Simulation summary

r2SCAN meta-GGA predicts that a (103) slab of tetragonal Fe$_5$Al$_4$Si in P4/mmm, no. 123 has a surface energy γ of 1.92 J/m².
rev-vdW-DF2 predicts that orthorhombic Cl in Cmce, no. 64 has a net magnetization of 0.00 Bohr magnetons per atom.
r2SCAN+rVV10 gives orthorhombic BaAl$_4$S$_7$ in Pmn2$_1$, no. 31 a bulk modulus of 40 GPa.
derived from the RPA on the spins' coupling (on r2SCAN+U's orbitals) predicts that monoclinic LuMoO$_4$ in C2/c, no. 15 has an E$_{FM}$ − E$_{AFM}$ for the lowest antiparallel configuration (RPA) of 4 meV per magnetic atom.
r2SCAN+rVV10, Reuss's bound at 300 K predicts that MgAl2S4 in I-4 has a r2SCAN Reuss-averaged bulk modulus at 300 K of 44.8 GPa.
r2SCAN meta-GGA predicts that Fe13Pt3 in Amm2 has a maximum on-site magnetic moment of 3.03 μB, a spontaneous magnetization of 2.21 T, an absolute value of the spin polarization at E$_F$ of 50 % and an energy change from FM to the most stable non-FM ordering of 86.8 meV per magnetic atom.
HSE06+D3 gives ZrSnO3 in R-3 a net magnetization of 0.00 Bohr magnetons per atom.
r2SCAN+rVV10 predicts that orthorhombic IrIn$_5$ in Pmma, no. 51 has a theoretical density of 9.46 g/cm³, a signed distance to the hull of all other phases (positive above) of 21 meV atom⁻¹, an E$_{coh}$ of 3.65 eV/atom and a DOS at E$_F$ of 0.33 per eV per atom.
r2SCAN meta-GGA predicts that monoclinic MnFe$_4$Ge$_3$ in Pm, no. 6 has a calculated band gap E$_g$ of 0.00 eV.
r2SCAN meta-GGA predicts that Mg2GaCr3S8 in R-3m has a calculated band gap E$_g$ of 1.85 eV.
HSE06 hybrid DFT gives orthorhombic antiperovskite Sr$_3$SiO a calculated band gap E$_g$ of 0.70 eV. As measured, it has an optical gap of 0.84 eV (from a Tauc plot for a direct gap, at room temperature, by diffuse reflectance, on a pressed powder).
the RPA on formation and cohesion (on r2SCAN's orbitals) gives monoclinic ordered Hf$_{0.5}$Zr$_{0.5}$O$_2$ in P2$_1$, no. 4 (remark: from hcp Zr) a RPA formation energy of -3.72 eV/atom.